TaCo (Pm-3m); PBE (remark: not the ground state); atomic volume: 15 Å3/atom
lanthanum gold titanium oxide LaAuTi<sub>2</sub>O<sub>6</sub> (P4/mmm, tetragonal); PBEsol; electron band mass: 0.40 m_0
L12 Pd3Fe (Pm-3m); revPBE; density of electronic states g(E) within roughly 0.2 eV on either side of the Fermi level: 0.719 states/eV per atom; average band velocity magnitude at E<sub>F</sub>: 3.046 10⁵ m/s; spin polarisation near the Fermi level: -47.05 %; largest local magnetic moment (spin contribution): 3.341 μB [lab value: ordered moment = 2.86 μB (Cu3Au type, for Fe)]
barium lead titanium oxide BaPbTi<sub>2</sub>O<sub>6</sub> (P4/mmm, tetragonal), +1% biaxial strain in the (110) plane; PBE; strain energy: 2.552 meV/atom; direction-averaged in-plane stress σ<sub>ip</sub> (positive for tension): 3.257 GPa
NbSeTe (P3m1, trigonal), -3.6% biaxial strain in the (0001) plane, other dimensions held; LDA; density of electronic states g(E) within roughly 0.4 eV on either side of the Fermi level: 0.775 states/eV per atom
PbSi2 (P3m1), on the lattice of SnSi2; r2SCAN; average nearest-neighbour interatomic distance: 2.455 Å; Pb-site bond length averaged over the 4 nearest neighbours: 2.713 Å
ZrSiO4 (F-43m), on the lattice of TiSiO4; PBE; minimum optical phonon frequency ω<sub>min</sub> at the Γ point (imaginary modes negative): -228.3 cm⁻¹
Li3MnNi4O8 (C2/m); PBE+U; magnetic moment: 0.0 Bohr magnetons per atom
W4S5Se3 (Cm); PBE; computed E<sub>g</sub>: 0.8 eV
HfP<sub>2</sub>S<sub>6</sub> (Fdd2, orthorhombic), -0.5% biaxial strain in the (001) plane; PBEsol (remark: doubtful); electron band mass: 1.73 m_0
zirconium chromium nitride Zr<sub>5</sub>CrN<sub>6</sub> (Pmmm, orthorhombic); PET-OMat-S (machine-learned potential); atomic volume: 12 Å3/atom
BaSrTi2O6 (P4/mmm), P4/mmm order with 67% unlike pairs; SevenNet-0 (machine-learned potential); energy relative to the Fm-3m ordering: -3.180 meV/atom
SnCs<sub>2</sub>Br<sub>2</sub>I<sub>4</sub> (Imm2, orthorhombic); PET-OMAD-S (machine-learned potential); atomic volume: 41 Å3/atom
In<sub>6</sub>As<sub>2</sub>PSb<sub>3</sub> (P31m, trigonal); SevenNet-l3i5 (machine-learned potential); B<sub>0</sub>: 43 GPa
WS2 (P63/mmc), +3% biaxial strain in the (0001) plane; PBE; computed minimum direct energy gap: 1.466 eV [lab value: WS2 (P63/mmc): smallest direct gap = 1.97 eV (roughly, as the A exciton's energy, at an unstated temperature, by spectroscopic ellipsometry, on exfoliated multilayer flakes)]
InAl2As3 (P3m1), +0.8% uniaxial strain along [0001]; SevenNet-l3i5 (machine-learned potential); minimum optical phonon frequency ω<sub>min</sub> at the Γ point (imaginary modes negative): 52.47 cm⁻¹
ScBiSeTe<sub>2</sub> (R3m, rhombohedral); PET-MAD-S 1.6+D3(BJ) (machine-learned potential); atomic volume: 30 Å3/atom
NiMnPtPdCo<sub>2</sub>Fe<sub>2</sub> (R3m, rhombohedral), at 6 GPa; optB86b-vdW; computed E<sub>g</sub>: 0.0 eV
ordered CuIn<sub>0.5</sub>Ga<sub>0.5</sub>O<sub>2</sub> (P-3m1, trigonal), +0.5% uniaxial strain along [0001]; PBEsol; computed minimum direct energy gap: 0.952 eV
tantalum diselenide (Pa-3, cubic); r²SCAN+rVV10; polycrystalline shear wave velocity: 2.181 km s⁻¹; elastic-constant Debye temperature T<sub>D</sub>: 263.1 K [lab value: TaSe2 (1T, commensurate CDW (star-of-David), triclinic AC stacking, P-1): Debye temperature = 206 K (single crystal, calorimetric, specific heat)]
HgPbSSe (P3m1, trigonal); PBE (remark: doubtful: it includes the strain energy of another functional's geometry); formation enthalpy: -0.2 eV atom⁻¹
ordered Ba<sub>0.5</sub>Sr<sub>0.5</sub>NbO<sub>3</sub> (Fm-3m, cubic); MACE-MPA-0 (machine-learned potential); formation enthalpy: -2.9 eV atom⁻¹
Al2PAs (P3m1); PBEsol; elastic-constant Debye temperature T<sub>D</sub>: 443.1 K
magnesium zinc oxide MgZn<sub>5</sub>O<sub>6</sub> (Cm, monoclinic), +0.8% biaxial strain in the (001) plane; PBE; atomic volume: 12 Å3/atom